Simulation summary

We ran PET-OMat-S (machine-learned potential) on Ag2LiNbSe4 (space group P-42m) and found that its B0 is 15 GPa.
When RhPt8 (space group I4/mmm) is calculated with DFT-PBEsol, the B0 is 290 GPa.
We ran MACE-MPA-0 (machine-learned potential) on Ca4CoSe5 (space group R-3m) and found that its B0 is 47 GPa.
When PbS5Sr4 (space group I4/mmm) is calculated with SevenNet-l3i5 (machine-learned potential), the B0 is 49 GPa.
When Sb4Te3 (space group R-3m) is calculated with SevenNet-l3i5 (machine-learned potential), the B0 is 32 GPa.
We ran MACE-MPA-0 (machine-learned potential) on Co3Cu2Pt (space group Amm2) and found that its B0 is 178 GPa.
We ran DFT (r2SCAN) on As3Ga5InN3 (space group Pmm2) and found that its B0 is 103 GPa.
When NiCu2Al4 (space group Cmmm) is calculated with HSEsol, the B0 is 132 GPa.
We ran MACE-MPA-0 (machine-learned potential) on PtRu2Sc3 (space group P4/mmm) and found that its B0 is 148 GPa.
When AsGa10N8P (space group C222) is calculated with PET-MAD-S 1.6 (machine-learned potential), the B0 is 152 GPa.
When B2BaGeO6 (space group R-3) is calculated with SevenNet-l3i5 (machine-learned potential), the B0 is 111 GPa.
We ran EAM (force field) on FeNi5Pd2 (space group I4/mmm) and found that its B0 is 148 GPa.
We ran PET-MAD-S 1.6 (machine-learned potential) on N3Zr4 (space group R-3m) and found that its B0 is 164 GPa.
When AgCaSn2 (space group P4/nmm) is calculated with DFT (r2SCAN), the B0 is 47 GPa.
We ran PET-OMat-S (machine-learned potential) on BCrO4 (space group I-4) and found that its B0 is 33 GPa.
We ran HISS on NbC (niobium monocarbide) (space group P6_3/mmc) and found that its B0 is 346 GPa. Experiment gives NbC (Fm-3m) a bulk modulus of 300 GPa (room-temperature experiment of Brown et al. 1966).
When CN4Ta3V2 (space group P3m1) is calculated with PET-OMat-S (machine-learned potential), the B0 is 320 GPa.
When BC3Hf4 (space group Pm-3m) is calculated with SevenNet-0 (machine-learned potential), the B0 is 240 GPa.
We ran DFT-PBEsol on KS4ScSn (space group Imma) and found that its B0 is 51 GPa.
When Mg6S5Te (space group C2) is calculated with PET-OMat-S+D3(BJ) (machine-learned potential), the B0 is 55 GPa.
We ran CHGNet 0.3.0 (machine-learned potential) on NaLuCo4O8 (space group F-43m) and found that its B0 is 123 GPa.
We ran rVV10 on simple cubic phosphorus and found that its B0 is 102 GPa. In the lab, it shows a bulk modulus of 70.7 GPa (6-coordinate, high-pressure phase).
When S4Se4TiW3 (space group P3m1) is calculated with r²SCAN+D3(BJ), the B0 is 54 GPa.
We ran DFT (r2SCAN) on W3Pt (space group Pm-3n) (on the lattice of Nb3Pt) and found that its B0 is 206 GPa.
When CrRu2Rh6 (space group C2/m) is calculated with SevenNet-0 (machine-learned potential), the B0 is 242 GPa.
When Ge2SeSnTe2 (space group P-3m1) is calculated with PET-MAD-S 1.6 (machine-learned potential), the B0 is 47 GPa.
We ran DFT (r2SCAN) on AgAu3Pb (space group C2/c) (remark: doubtful: it relaxed to a cell whose proportions differ from the given one's by over 8%) and found that its B0 is 91 GPa.
We ran PET-OMat-S (machine-learned potential) on Na3Ca3Sb2Bi (space group P-62m) (on the lattice of Na3Sr3Sb2Bi) and found that its B0 is 19 GPa.
We ran SevenNet-0 (machine-learned potential) on BaCdCu4O6 (space group Pmm2) and found that its B0 is 70 GPa.
We ran DFT (r2SCAN) on ordered Sc0.8Ga0.2N (space group I-4m2) (fixed In4GaN5 cell) and found that its B0 is 122 GPa.
When F6NaPtTl2 (space group I4/mmm) is calculated with SevenNet-0 (machine-learned potential) (remark: doubtful), the B0 is 37 GPa.
We ran DFT (r2SCAN) on Al2B2CrNb3 (space group P3m1) and found that its B0 is 164 GPa.